{"compound": "In4BrSe2S", "space_group": "Cm", "method": "GGA-PBE", "cell volume per atom [Å^3/atom]": 29.9}
{"compound": "SiC (silicon carbide)", "space_group": "Imm2", "method": "non-SCC DFTB (tight binding)", "remark": "doubtful: it relaxed to a cell whose proportions differ from the given one's by over 8%", "cell volume per atom [Å^3/atom]": 11.5, "experiment": "SiC (R3m): volume 10.33 Å³/atom (diffraction)"}
{"compound": "GdNi5", "space_group": "P6/mmm", "system": "+3% strain applied along the [11-20] axis", "method": "MACE-MPA-0 (machine-learned potential)", "cell volume per atom [Å^3/atom]": 13.9, "experiment": "unstrained GdNi5 (P6/mmm): volume 13.79 Å³/atom (diffraction)"}
{"compound": "InGa2AlSb4", "space_group": "Pmm2", "system": "-2.25% biaxial strain in the (100) plane", "method": "SevenNet-0 (machine-learned potential)", "cell volume per atom [Å^3/atom]": 31.0}
{"compound": "Mg4P2Se", "space_group": "P4/mmm", "method": "DFT-LDA", "cell volume per atom [Å^3/atom]": 20.6}
{"compound": "B2InN3", "space_group": "P3m1", "system": "-2.4% strain applied along the [0001] axis", "method": "GGA-PBEsol", "cell volume per atom [Å^3/atom]": 8.6}
{"compound": "HgBe3S4", "space_group": "Pm", "system": "at 4.5 GPa", "method": "GGA-PBEsol", "cell volume per atom [Å^3/atom]": 15.8}
{"compound": "Ba4CrO12Pb3", "space_group": "P2/m", "method": "PBE+U", "cell volume per atom [Å^3/atom]": 15.4}
{"compound": "L12 Ni3Pt", "system": "P = 2 GPa", "method": "MEAM (force field)", "cell volume per atom [Å^3/atom]": 11.8}
{"compound": "GaSi2Sr", "space_group": "P4/mmm", "system": "P = 0.5 GPa", "method": "PET-OMat-S (machine-learned potential)", "cell volume per atom [Å^3/atom]": 20.9}
{"compound": "Cd3SSeTe", "space_group": "P3m1", "method": "PET-OMat-S (machine-learned potential)", "cell volume per atom [Å^3/atom]": 30.6}
{"compound": "Ge8SSe4Te3", "space_group": "Pm", "system": "+3% strain applied along the [010] axis", "method": "rev-vdW-DF2", "cell volume per atom [Å^3/atom]": 25.2}
{"compound": "NbWMo2Se8", "space_group": "P3m1", "method": "GFN1-xTB (tight binding)", "cell volume per atom [Å^3/atom]": 19.0}
{"compound": "O4SiSn", "space_group": "F-43m", "method": "GGA-PBEsol", "cell volume per atom [Å^3/atom]": 22.4}
{"compound": "15R-zinc sulfide", "space_group": "R3m", "method": "DFT-LDA", "cell volume per atom [Å^3/atom]": 18.7, "experiment": "volume 19.85 Å³/atom (15-layer polytype, diffraction)"}
{"compound": "NaFeAsO4", "space_group": "Pnma", "method": "SevenNet-0 (machine-learned potential)", "remark": "not the ground state", "cell volume per atom [Å^3/atom]": 13.0}
{"compound": "Hf3O8Ti", "space_group": "I-42m", "system": "+1.2% strain applied along the [110] axis", "method": "GGA-PBE", "cell volume per atom [Å^3/atom]": 11.1}
{"compound": "HfGeO4 (hafnium germanate)", "space_group": "R-3m", "method": "revTPSS", "cell volume per atom [Å^3/atom]": 10.0, "experiment": "HfGeO4 (I41/a): volume 10.34 Å³/atom (diffraction)"}
{"compound": "MgCdZnO3", "space_group": "P3m1", "system": "+1% biaxial strain in the (0001) plane", "method": "MACE-MPA-0 (machine-learned potential)", "cell volume per atom [Å^3/atom]": 13.9}
{"compound": "α-PtO2", "space_group": "P-3m1", "system": "+1.2% biaxial strain in the (0001) plane", "method": "DFT-LDA", "cell volume per atom [Å^3/atom]": 10.9}
{"compound": "TiGe2O6", "space_group": "C222", "method": "PET-OMat-S (machine-learned potential)", "cell volume per atom [Å^3/atom]": 18.1}
{"compound": "GaInNa2", "space_group": "F-43m", "method": "SevenNet-l3i5 (machine-learned potential)", "cell volume per atom [Å^3/atom]": 23.8}
{"compound": "Cu2CoSnSe4 (copper cobalt tin selenide)", "space_group": "C2", "method": "GGA-PBEsol", "cell volume per atom [Å^3/atom]": 22.2, "experiment": "Cu2CoSnSe4 (I-42m): volume 22.72 Å³/atom (diffraction)"}
{"compound": "ZrSi2C2Sn", "space_group": "P3m1", "method": "GGA-PBEsol", "cell volume per atom [Å^3/atom]": 15.6}
{"compound": "CdMgSTe", "space_group": "R3m", "system": "+3% isotropic strain within the (10-10) plane", "method": "GGA-PBE", "cell volume per atom [Å^3/atom]": 30.4}
{"compound": "KSnF3 (potassium trifluorostannate(II))", "space_group": "Pm-3m", "method": "SevenNet-l3i5 (machine-learned potential)", "cell volume per atom [Å^3/atom]": 20.9, "experiment": "KSnF3 (P-1): volume 19.00 Å³/atom (293 K, diffraction)"}
{"compound": "TiTaNbMo3", "space_group": "Cmm2", "method": "r²SCAN", "cell volume per atom [Å^3/atom]": 16.4}
{"compound": "MgO2Zn", "space_group": "R-3m", "system": "+2.4% isotropic strain within the (0001) plane", "method": "rigid-ion Morse (force field)", "cell volume per atom [Å^3/atom]": 9.6}
{"compound": "HgSe2Te4Zn5", "space_group": "P3m1", "method": "PET-OMat-S (machine-learned potential)", "cell volume per atom [Å^3/atom]": 28.7}
{"compound": "CdFMgN", "space_group": "P3m1", "system": "P = 1.5 GPa", "method": "DFT-LDA", "cell volume per atom [Å^3/atom]": 14.7}
{"compound": "AlGaSb2", "space_group": "P3m1", "system": "-1.5% strain applied along the [11-20] axis", "method": "GGA-PBEsol", "cell volume per atom [Å^3/atom]": 28.7}
{"compound": "Hf2N8Ti3Zr3", "space_group": "P2/m", "system": "-4.5% isotropic strain within the (001) plane", "method": "GGA-PBEsol", "cell volume per atom [Å^3/atom]": 10.0}